Calculated properties

## RuAl2 [I4/mmm]
r²SCAN results
cell length a: 3.123 Å
lattice constant c: 8.445 Å

## zinc blende AlN with Yb on 33.3% of the cation sites, stress-free, one quasi-random Al32Yb16N48 cell
DFT-LDA results
remark: not checked against measurements
cell length a: 4.583 Å

## a (100) superlattice of rutile TiO2 and HfO2, 3 and 1 cation planes in turn, stress-free, space group P2, the ideal rutile cell's axes
DFT-LDA results
remark: not checked against measurements
a-axis length: 4.611 Å
length of lattice vector b: 4.604 Å
lattice constant c: 3.005 Å
V/Z: 31.90 Å3
largest deviation of α, β or γ from 90°: 0.2 degrees

## wurtzite AlN with In on 4.17% of the cation sites and Gd on 4.17% of the cation sites, stress-free, one quasi-random Al44In2Gd2N48 cell
DFT-LDA results
remark: not checked against measurements
cell length a: 3.136 Å
c: 5.005 Å

## wurtzite GaN with Si on 12.5% of the cation sites and compensating vacancies on 4.17% of the cation sites, stress-free, one quasi-random Ga40Si6N48 cell
HSE results
remark: not checked against measurements
cell length a: 3.155 Å
c: 5.124 Å

## wurtzite-structure AlN containing 37.5 at.% magnesium and 12.5 at.% tungsten relative to total cations, fully relaxed, single Al24Mg18W6N48 SQS
r²SCAN results
remark: not checked against measurements
cell length a: 3.272 Å
c: 5.018 Å

## Te-alloyed polar Pca2₁ ZrO2 with Te on 12.5% of cation sites, fully relaxed, single Zr28Te4O64 SQS
r²SCAN results
remark: not checked against measurements
cell length a: 5.341 Å
unit-cell dimension along the b axis: 5.103 Å
c: 5.111 Å

## wurtzite-structure AlN containing 4.17 at.% calcium and 4.17 at.% hafnium relative to total cations, fully relaxed, single Al44Ca2Hf2N48 SQS
r2SCAN+rVV10 results
remark: not checked against measurements
cell length a: 3.154 Å
c: 5.006 Å

## periodic (110) heterostructure of alternating B1-phase MgO and CaO layers, 3 and 1 cation planes in turn, stress-free, space group Pmmm, pseudocubic axes a ≤ b
GGA-PBEsol results
remark: not checked against measurements
a-axis length: 4.356 Å
length of lattice vector b: 4.356 Å
lattice constant c: 4.418 Å
V/Z: 20.96 Å3
largest deviation of α, β or γ from 90°: 0.5 degrees

## layered hexagonal (held flat) AlN with Ca on 25% of the cation sites and Zr on 25% of the cation sites, stress-free, one quasi-random Al24Ca12Zr12N48 cell
GGA-PBEsol results
remark: not checked against measurements
cell length a: 3.587 Å
c: 4.492 Å

## Ce-alloyed polar Pca2₁ HfO2 with Ce on 6.25% of cation sites, (001) film, +2% biaxial strain, one Hf30Ce2O64 SQS
GGA-PBEsol results
remark: not checked against measurements
cell length a: 5.352 Å
unit-cell dimension along the b axis: 5.146 Å
c: 5.009 Å

## Pca2₁ HfO2 with Ce on 12.5% of cation sites, the dopants filling neighbouring cation planes one after another along b, fully relaxed Hf28Ce4O64 supercell
GGA-PBEsol results
cell length a: 5.261 Å
unit-cell dimension along the b axis: 5.075 Å
c: 5.102 Å

## layered hexagonal (held flat) AlN with Sc on 27.1% of the cation sites, stress-free, one quasi-random Al35Sc13N48 cell
r²SCAN results
cell length a: 3.408 Å
c: 4.260 Å

## HfO2:Mg (Pca2₁, 6.25% cation-site substitution, 3.12% of O sites vacant for charge balance), (001) film, 0% biaxial strain, one Hf30Mg2O62 SQS
DFT-LDA results
remark: not checked against measurements
cell length a: 5.156 Å
unit-cell dimension along the b axis: 4.982 Å
c: 5.014 Å

## wurtzite-structure Al0.75Sc0.25N containing 8.33 at.% calcium and 8.33 at.% zirconium relative to total cations, fully relaxed, single Al28Sc12Zr4Ca4N48 SQS
GGA-PBEsol results
remark: not checked against measurements
cell length a: 3.344 Å
c: 4.991 Å

## AlN:In (16.7 cat%), layered hexagonal structure with the layers fixed flat, epitaxial constraint: wurtzite-phase (0001), biaxial strain +1%, single quasirandom configuration, Al40In8N48
r2SCAN+rVV10 results
remark: not checked against measurements
cell length a: 3.204 Å
c: 4.584 Å

## Zr-doped wurtzite Al0.75Sc0.25N with Zr on 6.25% of cation sites and charge-compensating vacancies on 2.08% of cation sites, fully relaxed, single Al32Sc12Zr3N48 SQS
GGA-PBEsol results
remark: not checked against measurements
cell length a: 3.284 Å
c: 4.908 Å

## wurtzite-structure AlN containing 16.7 at.% magnesium and 16.7 at.% silicon relative to total cations, (0001) film, -2% biaxial strain, one Al32Mg8Si8N48 SQS
r²SCAN results
remark: not checked against measurements
cell length a: 3.058 Å
c: 5.047 Å

## wz-AlN with a cation-site La concentration of 16.7%, fully relaxed, single Al40La8N48 SQS
DFT-LDA results
remark: not checked against measurements
cell length a: 3.224 Å
c: 5.147 Å

## charge-compensated La/Gd co-doped polar orthorhombic HfO2 (Pca2_1) with La on 6.25% and Gd on 6.25% of cation sites and vacancies on 3.12% of O sites, fully relaxed, single Hf28La2Gd2O62 SQS
r²SCAN results
remark: not checked against measurements
cell length a: 5.260 Å
unit-cell dimension along the b axis: 5.104 Å
c: 5.149 Å

## TaPt2 [Cmcm], lattice constants ordered c < b < a
r²SCAN results
cell length a: 8.435 Å
length of lattice vector b: 4.811 Å
lattice constant c: 4.770 Å
experimental value: a = 8.403, b = 4.785, c = 4.744 Å (diffraction, on the paper's own axes)

## wurtzite-structure AlN containing 8.33 at.% zinc and 8.33 at.% titanium relative to total cations, (0001) film, -3% biaxial strain, one Al40Zn4Ti4N48 SQS
r2SCAN+rVV10 results
remark: not checked against measurements
cell length a: 3.043 Å
c: 5.087 Å

## zinc blende GaN with compensating vacancies on 2.08% of the cation sites and compensating vacancies on 2.08% of the N sites, stress-free, Ga47N47 cell
DFT-LDA results
cell length a: 4.453 Å

## LaAl4 [I4/mmm]
r²SCAN results
cell length a: 4.360 Å
lattice constant c: 11.162 Å
experimental value: a = 4.48 Å (D1_3)

## In-doped zinc-blende Al0.67Sc0.33N (4.17% of cations replaced), fully relaxed, single Al30Sc16In2N48 SQS
r2SCAN+rVV10 results
remark: not checked against measurements
cell length a: 4.555 Å

## wurtzite AlN doped with 50% Sc on the cation sites, with the dopants aligned in continuous columns along the c axis, fully relaxed Al24Sc24N48 supercell
GGA-PBEsol results
cell length a: 3.409 Å
c: 4.692 Å

## D023 Pd3In
r²SCAN results
cell length a: 4.083 Å
lattice constant c: 15.334 Å

## NaCl-type GaN with Er substituting 25% of the cations, fully relaxed, single Ga36Er12N48 SQS
r²SCAN results
remark: not checked against measurements
cell length a: 4.496 Å

## wz-AlN with a cation-site Sc concentration of 16.7%, fully relaxed, single Al40Sc8N48 SQS
DFT-LDA results
cell length a: 3.163 Å
c: 4.953 Å

## AuCu3-type YPd3
GGA-PBEsol results
cell length a: 4.057 Å
experimental value: a = 4.069 Å

## LiBi [P4/mmm]
GGA-PBEsol results
cell length a: 3.319 Å
lattice constant c: 4.192 Å
experimental value: a = 3.361, c = 4.24 Å (α, L1_0)

## zincblende AlN with 8.33% of the cations replaced by Hf and 8.33% of the anions by C, fully relaxed, single Al44Hf4C4N44 SQS
r²SCAN results
remark: not checked against measurements
cell length a: 4.434 Å